We ran r2SCAN on a (2 1 1)-oriented surface of Pb2AlZr5 (I4/mcm) and found that its surface energy is 1.59 J/m².
We ran r2SCAN on TlSc3B (Pm-3m) and found that its formation energy is -0.44 eV per atom.
When Hf3BeN (Cmcm) is calculated with r2SCAN, the formation energy is -0.93 eV per atom.
When AcP (Fm-3m) (temperature: 300, mass of: P, mass: 74.9) is calculated with Boltzmann equation in PET-MAD, on a structure that the potential relaxed and DFT didn't, with P's mass set to 74.9, the share of the lattice thermal conductivity that is tunnelling between modes at 300 K by the Boltzmann equation in a learned potential, with one element's mass changed is 0.00 %, the share of the heat-carrying phonons' scattering that is by four-phonon collisions at 300 K by the Boltzmann equation in a learned potential, with one element's mass changed is 14.0 %, the free path beyond which half of the heat is carried at 300 K by the Boltzmann equation in a learned potential, with one element's mass changed is 128.7 nm, the lattice thermal conductivity along a at 300 K by the Boltzmann equation in a learned potential, with one element's mass changed is 27.69 W/(m K), the lattice thermal conductivity along b at 300 K by the Boltzmann equation in a learned potential, with one element's mass changed is 27.69 W/(m K) and the lattice thermal conductivity along c at 300 K by the Boltzmann equation in a learned potential, with one element's mass changed is 27.69 W/(m K).
When Sn3Te4 (R-3m) is calculated with optB86b-vdW, the theoretical band gap is 0.00 eV.
Experiment gives Ga2ZnO4 (Fd-3m) a highest zone-centre phonon of 706 cm⁻¹ (powder, Raman). We ran r2SCAN0 on spinel Ga2ZnO4 (Fd-3m) (remark: without LO-TO splitting) and found that its highest zone-center phonon frequency is 746 cm⁻¹.
When GaY3S2 (Immm) is calculated with r2SCAN (remark: without scattering by electrons; metallic, and in good metals electrons carry most of the heat; the lattice part leaves out scattering by electrons, so may be too high), the lattice thermal conductivity along a at 300 K by the Boltzmann equation in r2SCAN is 12.25 W/(m K), the lattice thermal conductivity along b at 300 K by the Boltzmann equation in r2SCAN is 18.44 W/(m K), the lattice thermal conductivity along c at 300 K by the Boltzmann equation in r2SCAN is 10.60 W/(m K), the mean lattice thermal conductivity with one isotope of each element at 300 K by the Boltzmann equation in r2SCAN is 13.94 W/(m K) and the lattice thermal conductivity in its best direction at 300 K by the Boltzmann equation in r2SCAN is 18.44 W/(m K).
When Ir2DySi2 (P4/nmm) is calculated with r2SCAN, the phonon-limited resistivity at 300 K along the best direction in r2SCAN is 31.37 μΩ cm.
We ran Boltzmann equation in the hybrid HSE06, with Zr's mass set to 47.9 on ZrMg6O8 (Fm-3m) (temperature: 600, mass of: Zr, mass: 47.9) and found that its mean lattice thermal conductivity at 600 K by the Boltzmann equation in HSE06, with one element's mass changed is 4.30 W/(m K), its lattice thermal conductivity in its best direction at 600 K by the Boltzmann equation in HSE06, with one element's mass changed is 4.30 W/(m K), its lattice thermal conductivity in its worst direction at 600 K by the Boltzmann equation in HSE06, with one element's mass changed is 4.30 W/(m K), its ratio of the best direction's lattice thermal conductivity to the worst's at 600 K by the Boltzmann equation in HSE06, with one element's mass changed is 1.00, its mean lattice thermal conductivity with one isotope of each element at 600 K by the Boltzmann equation in HSE06, with one element's mass changed is 4.32 W/(m K) and its mean width of the phonons, as a share of their frequency, at 600 K by the Boltzmann equation in HSE06, with one element's mass changed is 6.65 %.
When Ta4CN3 (Pm-3m) is calculated with r2SCAN, intrinsic part, bands filled at 300 K, the spin Hall conductivity in r2SCAN with the spin along its own flow is 0 ħ/e S/cm and the spin Hall conductivity in r2SCAN is -249 ħ/e S/cm.
When a (2 2 1)-oriented surface of Cu3Au-type Mn3Sb is calculated with r2SCAN, the work function is 3.92 eV.
We ran HSE06 on MoIn2O6 (P42/mnm) and found that its volume is 12.2 Å³ per atom.
We ran r2SCAN on GaHo3S6 (Cmc21) and found that its lattice thermal conductivity along a at 300 K by the Boltzmann equation in r2SCAN is 3.56 W/(m K), its lattice thermal conductivity along b at 300 K by the Boltzmann equation in r2SCAN is 2.56 W/(m K), its lattice thermal conductivity along c at 300 K by the Boltzmann equation in r2SCAN is 3.70 W/(m K), its free path beyond which half of the heat is carried at 300 K by the Boltzmann equation in r2SCAN is 64.8 nm, its mean lattice thermal conductivity with one isotope of each element at 300 K by the Boltzmann equation in r2SCAN is 3.28 W/(m K) and its share of the heat-carrying phonons' scattering that is by four-phonon collisions at 300 K by the Boltzmann equation in r2SCAN is 5.0 %.
When a (0 1 -1)-oriented surface of ZrBiO4 (P-1) is calculated with r2SCAN, the ionization potential is 6.07 eV.
We ran r2SCAN on LaTeI (Pmmn) and found that its net magnetic moment is 0.00 μB per atom.
We ran r2SCAN with independent particles and r2SCANh's gap on ZnAg2SiSe4 (I-4) (gap: own, wavelength: 589, thickness: 500) and found that its spread of the onset of absorption between polarisations is 0.18 eV, its absorption coefficient at 589 nm is 0.67 per μm, its limiting solar efficiency of a film 500 nm thick is 18.7 % and its electronic permittivity by independent particles is 6.60.
We ran Boltzmann equation in r2SCAN+U, with F's mass set to 300 on FeSeO3F (P21/c) (temperature: 300, mass of: F, mass: 300.0) and found that its mean width of the phonons, as a share of their frequency, at 300 K by the Boltzmann equation in r2SCAN+U, with one element's mass changed is 2.31 %, its share of the lattice thermal conductivity that is tunnelling between modes at 300 K by the Boltzmann equation in r2SCAN+U, with one element's mass changed is 9.40 %, its share of the heat-carrying phonons' scattering that is by four-phonon collisions at 300 K by the Boltzmann equation in r2SCAN+U, with one element's mass changed is 11.6 % and its free path beyond which half of the heat is carried at 300 K by the Boltzmann equation in r2SCAN+U, with one element's mass changed is 69.5 nm.
We ran r2SCAN with the gap of HSE06, with independent particles on CdSr3O4 (Cmmm) and found that its highest principal long-wave refractive index is 1.94 and its energy of the single oscillator that stands for its dispersion is 8.5 eV.
We ran Meep, on r2SCAN+U with the gap of HSE06 on TiAlFeO5 (Cmc21) and found that its wire-grid extinction ratio at 248 nm is 15.5 dB.
When Nb5N6 (P63/mcm) is calculated with r2SCAN, the shear modulus is 166 GPa and the Young's modulus is 419 GPa.
When Zr4AsTe5 (C2/m) is calculated with r2SCAN+rVV10, the formation energy is -1.11 eV per atom.
We ran DD-RSH-CAM with spin-orbit coupling on Zn2SrAs2 (P-3m1) and found that its theoretical excess of the least direct gap over the band gap by DD-RSH-CAM is 0.05 eV.
We ran HSE06 with independent particles, at long wavelengths on MoKRb2Cl6 (Fm-3m) and found that its long-wave birefringence by independent particles on HSE06's bands is 0.001 and its long-wave refractive index by independent particles on HSE06's bands is 1.65.
We ran r2SCAN on AuCd-type PtMo and found that its spin polarisation of the current, negative for the minority spin is 0.00 %, its lowest plasma frequency of any direction is 3.56 eV, its highest plasma frequency of any direction is 6.31 eV, its resistivity times mean free path is 9.9 10⁻¹⁶ Ω m², its resistivity times mean free path, along the best axis is 7.4 10⁻¹⁶ Ω m² and its resistivity times mean free path, along the worst axis is 18.7 10⁻¹⁶ Ω m².